{"formula": "FrScO2", "sg": "P6_3/mmc, #194", "xc": "PET-MAD-S 1.6 (machine-learned potential)", "volume [Å³/atom]": 17}
{"formula": "Al2PSb", "sg": "I-42d, #122", "xc": "PBEsol", "volume [Å³/atom]": 24}
{"formula": "NiPtTe10", "sg": "C2/m, #12", "xc": "HISS", "volume [Å³/atom]": 29}
{"formula": "SrLaAl2Si2", "sg": "P-3m1", "xc": "HSE06", "volume [Å³/atom]": 24}
{"formula": "KAuS", "sg": "Pnma, #62", "experimental value": "KAuS (Cmcm): volume 26.89 Å³/atom (diffraction)", "xc": "r²SCAN", "volume [Å³/atom]": 31}
{"formula": "YCuOSe", "sg": "P4/nmm, #129", "xc": "LDA", "volume [Å³/atom]": 15}
{"formula": "N", "sg": "Cmcm, #63", "case": "-1.5% [010] uniaxial strain", "xc": "rev-vdW-DF2", "remark": "doubtful: two programs disagree under rev-vdW-DF2", "volume [Å³/atom]": 21}
{"formula": "In3GaP3As", "sg": "Pm, #6", "xc": "LDA", "volume [Å³/atom]": 24}
{"formula": "LuNbSi", "sg": "P4/nmm, #129", "xc": "LDA", "volume [Å³/atom]": 19}
{"formula": "Ta3Pb", "sg": "Cmmm, #65", "xc": "r²SCAN", "remark": "doubtful", "volume [Å³/atom]": 19}
{"formula": "rock-salt CaO", "sg": "Fm-3m", "experimental value": "volume 13.95 Å³/atom (298 K, diffraction)", "xc": "PET-OMat-S (machine-learned potential)", "volume [Å³/atom]": 14}
{"formula": "HfIrCu", "sg": "Cmcm, #63", "case": "biaxially strained by -0.8% in the (010) plane", "xc": "HSE06", "volume [Å³/atom]": 16}
{"formula": "Cs2FeCdC6N6", "sg": "Fm-3m, #225", "case": "under 8 GPa", "xc": "r²SCAN", "volume [Å³/atom]": 17}
{"formula": "La6P4TeSe", "sg": "C2/m, #12", "xc": "LDA", "volume [Å³/atom]": 27}
{"formula": "InSbS3", "sg": "Pnma, #62", "xc": "MACE-MPA-0 (machine-learned potential)", "volume [Å³/atom]": 26}
{"formula": "LaNi3Cu2", "sg": "P6/mmm", "xc": "r2SCAN+SOC", "volume [Å³/atom]": 14}